Computed values

compound & space group & system & method & remark & result & lab value \\
\hline
Ir2Pd & I4/mmm, No. 139 & - & DFT-LDA & - & density of states within about 0.2 eV of the Fermi level 1.253 states/eV per atom; mean Fermi velocity 4.173 10⁵ m/s & - \\
NbMoSi4 & Cmmm, No. 65 & at the lattice parameters of CoMoSi4 & GGA-PBE & - & density of states within about 0.2 eV of the Fermi level 0.258 states/eV per atom & - \\
tetragonal zirconium oxide & - & -2.4% equibiaxial strain in (110) & revPBE & - & mean electron mass 0.77 electron masses & - \\
zinc blende SnGe & - & P = 4 GPa & GGA-PBE & doubtful & density of states within about 0.2 eV of the Fermi level 0.019 states/eV per atom & - \\
lanthanum copper oxysulfide & P4/nmm, No. 129 & +1% equibiaxial strain in (001) & GGA-PBEsol & without LO-TO splitting & top optical phonon 456 cm⁻¹ & - \\
SiSn & Imm2, No. 44 & - & GGA-PBE & without LO-TO splitting & top optical phonon 417 cm⁻¹ & - \\
NaLiNb2O6 & R3 & at 6 GPa & GGA-PBE & - & volume 11.3 Å³ per atom & - \\
Eu2Zn15Ge2 & R-3m, No. 166 & - & PBE+U & - & lattice constant a 9.351 Å; lattice constant c 13.07 Å & - \\
NaV4BiO8 & R3m, No. 160 & - & GGA-PBE & doubtful & energy of formation -1.94 eV per atom & - \\
BaGa2H2 & P-3m1, No. 164 & uniaxially strained by +3% along [0001] & r²SCAN & - & volume 17.9 Å³ per atom & unstrained BaGa2H2 (P-3m1): volume = 17.40 Å³/atom (diffraction) \\
ZrTiGe2 & Pmma, No. 51 & under +4.5% shear between [010] and [001] & optB86b-vdW & - & calculated band gap 0.00 eV & - \\
silver(I) sulfide & P21/m, No. 11 & - & PW91 & - & calculated band gap 1.04 eV & Ag2S (monoclinic phase I (distorted anti-PbCl2 type), P21/c): band gap = 0.9 eV (synchrotron IR transmission) \\